First-principles data

## Bi2S3O12 (space group C2/c)
DFT-PBEsol results
calculated largest E_g near the Fermi energy: 4.375 eV
calculated E_LUMO − E_HOMO: 4.375 eV

## CsTiTe2 (space group C2/c)
DFT-HSE06 results
calculated largest E_g near the Fermi energy: 1.932 eV
calculated E_LUMO − E_HOMO: 1.932 eV
largest local magnetic moment (spin contribution): 0.964 Bohr magnetons

## K4Ta3NbO12 (space group Im-3m)
HISS results
calculated largest E_g near the Fermi energy: 4.130 eV
calculated E_LUMO − E_HOMO: 4.130 eV

## rock-salt PbSe (space group Fm-3m, No. 225), Na_Pb defect, 1 in 16
LMBJ results
calculated largest E_g near the Fermi energy: 0.860 eV
calculated E_LUMO − E_HOMO: 0.000 eV
lab value: undoped PbSe (halite, Fm-3m): band gap 0.27 eV

## monoclinic rubidium thorium lead sulfide (Rb2ThPbS4) (space group P2/m, No. 10), V_S[0] defect (next to 2 Pb, 3 Rb and 1 Th), 32-atom cell
DFT-HSE06 results
calculated largest E_g near the Fermi energy: 1.542 eV
calculated E_LUMO − E_HOMO: 1.069 eV

## Ag3PS4 (space group Pmn21), Nb substituting for Ag (site 1 of 2), 1 in 12
rev-vdW-DF2 results
calculated largest E_g near the Fermi energy: 0.706 eV
calculated E_LUMO − E_HOMO: 0.706 eV
lab value: undoped Ag3PS4 (Pmn21): optical gap 2.43 eV (at room temperature, by diffuse reflectance)

## Na2AgTlF6 (space group R3), neutral Tl vacancy, 40-atom cell
DFT-HSE06 results
calculated largest E_g near the Fermi energy: 2.097 eV
calculated E_LUMO − E_HOMO: 2.097 eV
total spin magnetic moment of the cell: 3 Bohr magnetons
largest local magnetic moment (spin contribution): 0.606 Bohr magnetons

## LiCaGaF6 (space group P312), neutral F vacancy, 27-atom cell
DFT-HSE06 results
calculated largest E_g near the Fermi energy: 5.013 eV
calculated E_LUMO − E_HOMO: 1.920 eV
total spin magnetic moment of the cell: 1 Bohr magnetons
largest local magnetic moment (spin contribution): 0.167 Bohr magnetons

## pyrite-type PbO2 (space group Pa-3, No. 205)
HISS results
calculated largest E_g near the Fermi energy: 0.861 eV
calculated E_LUMO − E_HOMO: 0.861 eV
lab value: PbO2 (β, P42/mnm): optical gap 1.7 eV

## Rb2LiLuCl6 (space group Fm-3m)
DD-r2SCANH results
calculated largest E_g near the Fermi energy: 8.674 eV
calculated E_LUMO − E_HOMO: 8.674 eV

## rhombohedral GeBi2Te4 (space group R-3m, No. 166), Pt_Ge defect, 1 in 4
DFT-HSE06 results
calculated largest E_g near the Fermi energy: 0.359 eV
calculated E_LUMO − E_HOMO: 0.359 eV
total spin magnetic moment of the cell: 1.994 Bohr magnetons
largest local magnetic moment (spin contribution): 0.663 Bohr magnetons
lab value: undoped GeBi2Te4 (trigonal, R-3m): band gap 0.19 eV

## tetragonal rubidium gold carbide (RbAuC2) (space group P4/mmm, No. 123), Sr_Rb defect, 1 in 8
DFT-HSE06 results
calculated largest E_g near the Fermi energy: 2.772 eV
calculated E_LUMO − E_HOMO: 0.000 eV

## wolframite NiWO4, P_O defect (next to 1 Ni and 2 W), 1 in 16
r2SCAN+rVV10 results
remark: not the ground state
calculated largest E_g near the Fermi energy: 0.292 eV
calculated E_LUMO − E_HOMO: 0.000 eV
lab value: undoped NiWO4 (wolframite, P2/c): band gap 2.97 eV

## monoclinic barium silver titanium fluoride (BaAg2TiF8) (space group P2/m, No. 10), Ga_Ti defect, 1 in 4
r2SCAN+D3(BJ)-ATM results
calculated largest E_g near the Fermi energy: 2.216 eV
calculated E_LUMO − E_HOMO: 0.000 eV

## monoclinic Sr2GeO4 (space group P2_1/c, No. 14), Ga_Ge defect, 1 in 4
HISS results
remark: doubtful
calculated largest E_g near the Fermi energy: 3.464 eV

## Cd4Zn2S5Te (space group Cm), neutral Cd vacancy (site 1 of 4), 24-atom cell
r2SCANh results
calculated largest E_g near the Fermi energy: 1.787 eV
calculated E_LUMO − E_HOMO: 0.000 eV